CuAu-type copper indium selenide, (001) in-plane biaxial strain of -2% / DFT-HSE06 (remark: doubtful: the gap is so narrow that the bands may be crossed or inverted) / calculated smallest direct gap: 0.025 eV [lab value: unstrained CuInSe2 (chalcopyrite, I-42d): band gap = 1.02 eV]
rutile hafnium(IV) oxide (P4₂/mnm, no. 136) / LAK / mean atomic volume: 12.6 Å³/atom [lab value: HfO2 (P21/c): volume = 11.53 Å³/atom (diffraction)]
monoclinic ordered Sn₀.₅Si₀.₅O₂ (C2, no. 5), -2% [100] uniaxial strain / HSE06@PBE / calculated energy band gap: 4.65 eV
1T-TiSe2 (P-3m1), -1.5% biaxial strain in the (0001) plane / PBE+D3(BJ) (remark: without LO-TO splitting) / highest-frequency Γ mode without LO–TO splitting: 322 cm^-1
Ni4MnCu3 (I4/mmm) / DFT-PBE / mean atomic volume: 11.5 Å³/atom
orthorhombic ordered Hf₀.₅Ti₀.₅Si₂ (Amm2, no. 38), (001) in-plane biaxial strain of -1.5% / DFT-PBE / mean atomic volume: 15.1 Å³/atom
monoclinic ordered Sn₀.₂Ge₀.₈Se (Cm, no. 8), (001) in-plane biaxial strain of -1% / DFT (LDA) / E_strain: 1.464 meV/atom / direction-averaged in-plane stress σ_ip (positive for tension): -1.050 GPa
orthorhombic Cl₂OSr₂ (Cmmm, no. 65), under 1.5 GPa pressure / revPBE (remark: doubtful) / hole conductivity effective mass (directional harmonic mean): 2.148 mₑ
α′-Ag3In (Pm-3m), at 20 GPa / DFT-PBEsol (remark: doubtful) / mean density of states in a window of roughly ±0.2 eV centred on E_F: 0.255 states/eV per atom
tetragonal ordered InP₀.₈As₀.₂ (I4̄m2, no. 119) / PET-OMAD-S (machine-learned potential) / formation energy from the elements: -0.20 eV atom⁻¹
monoclinic OsNi₂GaO₆ (osmium nickel gallium oxide) (P2₁/c, no. 14) / PBE+U / a-axis length: 5.137 Å / lattice parameter b: 5.265 Å / lattice constant c: 9.098 Å / conventional-cell β: 123.3 °
tetragonal Sr₂TiRuO₆ (strontium titanium ruthenium oxide) (P4/mmm, no. 123) / DFT-PBE / mean density of states in a window of roughly ±0.2 eV centred on E_F: 0.349 states/eV per atom / spin polarisation near the Fermi level: 21.80 % / maximum local spin moment: 0.375 μ_B
monoclinic ordered Ga₀.₅In₁.₅O₃ (Pm, no. 6), +3% [100] uniaxial strain / DFT-PBEsol (remark: doubtful) / hole conductivity effective mass (directional harmonic mean): 1.969 mₑ
orthorhombic ordered Zr₀.₅Hf₀.₅O₂ (Pmmn, no. 59) / DFT (LDA) / mean atomic volume: 10.7 Å³/atom
half-Heusler titanium cobalt antimonide, (111) in-plane biaxial strain of -1% / revPBE / E_strain: 2.575 meV/atom
hexagonal ordered W₀.₅Mo₀.₅N (P6₃/mmc, no. 194), (0001) in-plane biaxial strain of +1.6% / DFT-PBEsol / a-axis length: 2.877 Å / lattice constant c: 11.32 Å / theoretical density: 12.60 g/cm³ / nearest-neighbor distance averaged over all atoms: 2.171 Å / shortest bond length from W to its first coordination sphere: 2.204 Å / distance from tungsten to the furthest atom in its first coordination sphere: 2.204 Å
orthorhombic As₂B₅GaN₄ (Amm2, no. 38) / PBE+D3(BJ) / formation energy from the elements: -0.02 eV atom⁻¹
ordered In₀.₅Ga₀.₅Se, 2D sheet, uniaxial Δa/a_0 = +2% at fixed transverse dimensions, with a the shortest lattice vector / DFT-PBEsol (remark: doubtful) / ionization potential (IP): 6.00 eV
S₄Se₂VZr₂, 2D sheet / DFT (LDA) / E_vac − E_F: 5.94 eV
trigonal C₃Si₂Ti (P3m1, no. 156) / DFT-PBEsol (remark: doubtful) / hole conductivity effective mass (directional harmonic mean): 0.914 mₑ
orthorhombic ordered Sn₀.₅Ge₀.₅ (Imm2, no. 44), (100) in-plane biaxial strain of +2.4% / DFT-PBEsol / a-axis length: 4.234 Å / lattice parameter b: 4.428 Å / lattice constant c: 31.38 Å / theoretical density: 5.400 g/cm³ / nearest-neighbor distance averaged over all atoms: 2.632 Å / shortest bond length from Ge to its first coordination sphere: 2.537 Å
rhombohedral As₂BIn (R3m, no. 160) / DFT (LDA) / mean density of states in a window of roughly ±0.2 eV centred on E_F: 0.123 states/eV per atom
tetragonal CFeO₂Sr (P4/mmm, no. 123), +0.75% [001] uniaxial strain / DFT-PBE / average lateral strain: -0.151 %
ReBC (P63mc) / PET-OMat-S (machine-learned potential) / B_0: 365 GPa
hexagonal vanadium(III) nitride (P6₃mc, no. 186), under 9 GPa pressure / DFT-PBEsol / theoretical density: 5.380 g/cm³ / nearest-neighbor distance averaged over all atoms: 1.831 Å / shortest V–X distance (X any atom): 1.831 Å [lab value: VN (cubic, Fm-3m) at ambient pressure: density = 6.11 g/cm³]
α-quartz SiO2 (P3121), -3% biaxial strain in the (0001) plane / DFT-PBEsol / E_strain: 6.496 meV/atom / direction-averaged in-plane stress σ_ip (positive for tension): -2.711 GPa
orthorhombic diantimony tritelluride (Pnma, no. 62) / TPSS / m_e*: 0.20 mₑ
monoclinic InGaTe₃ (indium gallium telluride) (C2/m, no. 12) / DFT-PBE (remark: doubtful) / mean density of states in a window of roughly ±0.2 eV centred on E_F: 0.193 states/eV per atom
rhombohedral BaSc₂TiO₆ (barium scandium titanium oxide) (R32, no. 155) / rSCAN (remark: doubtful) / hole conductivity effective mass (directional harmonic mean): 1.651 mₑ
BiSbSe₃, 2D sheet, in-plane ε_xx = ε_yy = +3% / SCAN / ionization potential (IP): 5.91 eV
monoclinic sodium nickel dioxide (P2₁/c, no. 14) / AM05 (remark: doubtful) / mean density of states in a window of roughly ±0.2 eV centred on E_F: 0.286 states/eV per atom / spin polarisation near the Fermi level: 92.35 %
tetragonal AlAs₄B₂Ga (P4̄2m, no. 111) / DFT-PBEsol / shear sound speed (polycrystalline): 3.632 km s⁻¹ / Debye temperature from elastic constants: 457.5 K